Simulation summary

| Compound | Symmetry | System | Method | Remark | Result | experiment |
|---|---|---|---|---|---|---|
| HfZr2Ta2O11 | C2 | - | r²SCAN | - | energy above the convex hull of competing phases 29 meV/atom | - |
| BaSbO3 (311) | #225 | - | r²SCAN | - | surface energy 0.35 J/m2 | - |
| molybdenum(VI) oxide-II | #11 | - | HSE | - | computed Eg^dir 4.23 eV; computed band gap with SOC 3.29 eV | MoO3 (orthorhombic alpha-MoO3, Pnma): smallest direct gap = 3.2 eV (nanostructure, diffuse reflectance spectroscopy); MoO3 (orthorhombic layered, Pnma): band gap = 3.0 eV |
| V3W | #166 | spin-orbit: if heavy | Eliashberg theory (on r2SCAN's linear response, with PBEsol's spin-orbit correction) | - | isotropic Eliashberg Tc (r2SCAN, SOC-corrected where applicable) 10.4 K; anisotropic Eliashberg Tc with the r2SCAN functional (incl. SOC correction, if any) 10.6 K; r2SCAN electron-phonon coupling constant λ including any spin-orbit correction 0.90; logarithmic average phonon frequency ω_log in r2SCAN, including any spin-orbit correction 19.0 meV; Sommerfeld coefficient γ (r2SCAN, SOC-corrected where applicable) 25.22 mJ/(mol K²); defect-free London length λL calculated with r2SCAN, including the spin-orbit correction if any 40 nm | - |
| Pb4MgSeS4 | I4/m | gap: HSE06, wavelength: 589, thickness: 500 | an independent-particle absorption spectrum (r2SCAN+rVV10, shifted to HSE06's gap) | - | computed absorption onset offset E_onset − Eg 0.12 eV; optical constant n at 589 nm 4.11; optical birefringence at 589 nm 0.084 | - |
| BaAg2GeS4 (001) | #121 | - | r²SCAN | - | ionization potential 5.27 eV | - |
| AgGeSbO5 (101) | #33 | - | r²SCAN | may be polar | surface energy 1.05 J/m2 | - |
| In3S4 | #12 | - | anisotropic Eliashberg theory in r2SCAN | - | superconducting transition temperature from anisotropic Eliashberg theory with the r2SCAN functional 3.0 K | - |
| BiNOF6 | #1 | spin polarisation off | r2SCAN+rVV10 | - | computed VBM–CBM gap 3.53 eV | - |
| FeRuSi4 | #64 | - | r²SCAN | - | computed VBM–CBM gap 0.53 eV | - |
| Ga (gallium) | #15 | - | r²SCAN | - | calculated density 6.38 g/cm3; energy above the convex hull of competing phases 81 meV/atom; cohesion energy 2.76 eV atom⁻¹; total density of states (TDOS) at EF 0.31 per eV per atom | density = 6.22 g/cm³ (β, 256.85 K, at the melting point); Ga (Cmce): cohesive energy = 277 kJ/mol (atomisation enthalpy) |
| Li2Y2MgHfZr3N8 | #156 | - | r²SCAN | - | volume 11.8 Å³/atom | - |
| LiTaIrAl | #216 | - | HSE | - | computed VBM–CBM gap 1.06 eV | - |
| TaMnCo2 | #225 | - | r²SCAN | - | E_form -0.29 eV atom⁻¹ | - |
| Ge2SiAs | #166 | - | r2SCAN+rVV10 | - | calculated density 4.62 g/cm3; energy above the convex hull of competing phases 57 meV/atom; cohesion energy 4.00 eV atom⁻¹; total density of states (TDOS) at EF 0.01 per eV per atom | - |
| AlHS | #160 | - | HSE06+D3 | - | computed VBM–CBM gap 3.94 eV | - |
| Ge2OF5 | #5 | - | r2SCAN+rVV10 | - | unscreened plasma frequency along a 3.64 eV; b-axis plasma frequency 3.16 eV; c-axis plasma frequency 3.45 eV; maximum directional plasma frequency ωp,max 4.16 eV | - |
| Lu2Sc2Te3Se2S2 | P-1 | - | r2SCANh | - | net spin moment 0.00 μ_B/atom | - |
| Ba2Mg(BO3)2 | R-3m | - | r2SCAN0 | - | E_form -3.06 eV atom⁻¹ | - |
| MnTcN | #186 | - | r²SCAN | - | calculated density 8.41 g/cm3; energy above the convex hull of competing phases 121 meV/atom; cohesion energy 5.05 eV atom⁻¹ | - |
| PtPaSe | #129 | - | DFT-LDA | - | compression modulus 143 GPa | - |
| spinel zinc gallate | #227 | - | r²SCAN | - | shear modulus 87 GPa; modulus of elasticity in tension 228 GPa | Young's modulus = 227 GPa (polycrystal) |
| Bi2Sn3Te6 | C2/m | - | r2SCAN+rVV10 | - | net spin moment 0.00 μ_B/atom | - |
| AgHgGaTe3 | #8 | - | HSE06 with spin-orbit coupling | - | offset of the smallest direct gap above the band gap from the HSE06 hybrid functional with spin-orbit interaction 0.00 eV | - |
| MgAl3ZrN5 | #160 | - | DD-RSH-CAM with spin-orbit coupling | - | computed VBM–CBM gap 3.26 eV | - |
| Cs4Zn6Ga3AlSnBi12 | #160 | spin polarisation off | r²SCAN | - | E_form -0.20 eV atom⁻¹ | - |
| zinc blende gallium(III) phosphide | #216 | - | HSE | - | computed VBM–CBM gap 2.28 eV | band gap = 2.26 eV (zinc blende, indirect) |
| Co3Sn2Ge (20-21) | #191 | - | r²SCAN | - | workfunction 4.50 eV | - |
| HfSeS | P3m1 | - | HSE | - | minimum vertical separation between the two lowest conduction bands near the CBM (HSE06, up to 5 eV) 2.71 eV; in-plane averaged me* (HSE06) 0.43 mₑ | - |
| W2HCl5 | #8 | - | r2SCAN+U+rVV10 | - | maximum on-site magnetic moment 1.08 Bohr magnetons; volume magnetization μ0M 0.00 T | - |
| LiSbO3 (lithium antimonate) | #161 | - | r2SCAN, at 0 K, by one route | - | spontaneous polarization 33.3 μC/cm² | - |
| In5Te4Br | #139 | - | r²SCAN | - | shear modulus 12 GPa; modulus of elasticity in tension 32 GPa | - |